GeSi₃O₈ (C2) by PET-MAD-S 1.6 (machine-learned potential) => mean atomic volume 14.4 Å^3/atom
spinel Fe₂TiO₄ (Fd3̄m) by DFT-PBE => mean atomic volume 11.1 Å^3/atom [observed: volume 11.14 Å³/atom (diffraction)]
Cu₂InGaTe₄ (I4̄) by DFT-r2SCAN => mean atomic volume 28.8 Å^3/atom
LuSc₂AlN₄ (I4/mmm), under 6 GPa pressure by DFT-PBE => mean atomic volume 11.1 Å^3/atom
Li₂Mn₃GaO₈ (R3̄m), under 12 GPa pressure by DFT-PBEsol => mean atomic volume 8.9 Å^3/atom
hcp Ir (P6₃/mmc) by PET-OMAD-S (machine-learned potential) => mean atomic volume 14.0 Å^3/atom [observed: Ir (Fm-3m): volume 14.15 Å³/atom (diffraction)]
In₆P₄SbAs (Cm) by MACE-MPA-0+D3(BJ) (machine-learned potential) => mean atomic volume 27.5 Å^3/atom
GaSbP₂ (P4̄m2) by DFT-PBE => mean atomic volume 25.5 Å^3/atom
NaAu₃S₂ (Fd3̄m) by DFT (LDA) => mean atomic volume 19.3 Å^3/atom
CrNb₂CN₂ (Immm), +2.4% (001) biaxial strain by PET-OMat-S (machine-learned potential) => mean atomic volume 10.9 Å^3/atom
Al₄P₃As (Amm2), -3.6% (001) biaxial strain by GFN1-xTB (tight binding) => mean atomic volume 20.6 Å^3/atom
MgZn4S3Se2 (R3m), -2.4% biaxial strain in the (0001) plane by DFT-PBEsol => mean atomic volume 20.5 Å^3/atom